* InGaSeTe, sheet, +1.2% biaxial strain in its plane: PBEsol (remark: doubtful) EA 4.59 eV
* Cu4Al3 (C2/m), +2% biaxial strain in the (001) plane: r²SCAN longest Cu–neighbour distance in the first coordination sphere 2.793 Å, relative change in the (001) interplanar spacing -3.390 %
* titanium vanadium tungsten germanide TiVWGe₆ (P2, monoclinic), under uniaxial strain of -2.4% in the [010] direction: MACE-MPA-0 (machine-learned potential) atomic volume 15.2 Å³/atom
* wurtzite ZnS: PBE modulus of rigidity (Hill average) 32.41 GPa, VRH Young's modulus 84.05 GPa, C11 114.7 GPa, C12 51.10 GPa, C13 38.64 GPa; vs observed: shear modulus = 33.3 GPa (single crystal), Young's modulus = 87.3 GPa (single crystal), C11 = 122 GPa (single crystal, ultrasonic), C12 = 59 GPa (single crystal, ultrasonic), C13 = 50.9 GPa
* CsSbP₂O₈ (P-3, trigonal), under uniaxial strain of -1.6% in the [0001] direction: PBEsol (remark: without LO-TO splitting) highest optical phonon frequency at Γ 1224 1/cm
* YAl₄BN₆ (P3m1, trigonal), at a pressure of 3 GPa: PBE (remark: doubtful) me* 1.81 m_e
* GeSSe, sheet: revPBE EA 5.70 eV
* NbS2 (P-3m1), +3% biaxial strain in the (0001) plane: LDA mean density of states in a window of roughly ±0.2 eV centred on EF 0.668 states/eV per atom, average vF 4.163 10⁵ m/s
* B₄P₂AsSb (Pmm2, orthorhombic), under uniaxial strain of +2% in the [001] direction: MACE-MPA-0 (machine-learned potential) atomic volume 13.8 Å³/atom
* Ba2HfReO6 (P4/mmm), +3.38% shear strain between [110] and [001]: PET-OMat-S (machine-learned potential) energy relative to the unstrained structure 3.819 meV/atom, shear stress 2.586 GPa
* BaSrZr2O6 (Pmm2): PBE (remark: doubtful) hole effective mass (harmonic mean over directions) 1.352 m_e
* copper gallium tungsten oxide CuGaW₂O₈ (P2, monoclinic), under uniaxial strain of -2% in the [100] direction: PBE longest O–neighbour distance in the first coordination sphere 2.236 Å, average strain perpendicular to the loading direction 0.602 %
* Ge₄S₅Se₃, sheet, in the unit cell of Sn₄S₅Se₃: LDA (remark: doubtful) EA 6.21 eV
* tantalum sulfide TaS₂, sheet: PBE+SOC mean density of states in a window of roughly ±0.2 eV centred on EF 0.698 states/eV per atom
* hexagonal Rb₃As: r²SCAN min. optical phonon freq. at Γ (imag. as negative) 35.85 1/cm
* W₃Ti₅Si₆Ge₂ (Pmm2, orthorhombic): PBEsol atomic volume 14.8 Å³/atom
* ruthenium cobalt nickel silicide RuCo₂Ni₂Si₁₀ (I4mm, tetragonal), biaxial ε∥ = -2.25%, (001) plane: PBEsol a 3.699 Å, cell length c 28.26 Å, density ρ 5.302 g cm⁻³, mean NN distance 2.298 Å, minimum distance from Ni to its nearest neighbors 2.291 Å, longest Ni–neighbour distance in the first coordination sphere 2.338 Å
* NbO2 (I41/amd), -1.5% biaxial strain in the (110) plane, other dimensions held: PBEsol mean density of states in a window of roughly ±0.2 eV centred on EF 0.227 states/eV per atom, energy relative to the unstrained structure 7.497 meV/atom, avg. in-plane stress (+ = tension) -6.553 GPa
* HfTi3O8 (C2/m), +1.6% uniaxial strain along [001]: GFN1-xTB (tight binding) hole effective mass (harmonic mean over directions) 0.819 m_e, energy relative to the unstrained structure 0.980 meV/atom, tension-positive uniaxial stress 2.072 GPa
* tungsten molybdenum sulfide WMo₃S₈, sheet, +1.5% uniaxial strain along the shortest lattice vector: r²SCAN a 3.231 Å, unit-cell parameter b 10.99 Å, mean NN distance 2.402 Å, distance between the outermost atomic planes 3.100 Å, minimum distance from W to its nearest neighbors 2.397 Å, longest W–neighbour distance in the first coordination sphere 2.417 Å
* Bi3SbTe6, sheet, -2.4% uniaxial strain along a shortest lattice vector: HSE06@PBE computed minimum direct band gap 1.560 eV
* AlPS₄ (P-42c, tetragonal), biaxial ε∥ = +3%, (001) plane: PBE+D3(BJ) min. optical phonon freq. at Γ (imag. as negative) 71.79 1/cm
* MgNb3 (Pm-3n): r²SCAN (remark: doubtful: it includes the strain energy of another functional's geometry) ΔEf 0.27 eV per atom
* Zr₂Ag intermetallic (I4/mmm, tetragonal): EAM (force field) (remark: doubtful: it relaxed to a cell whose proportions differ from the given one's by over 8%; without LO-TO splitting) highest optical phonon frequency at Γ 179 1/cm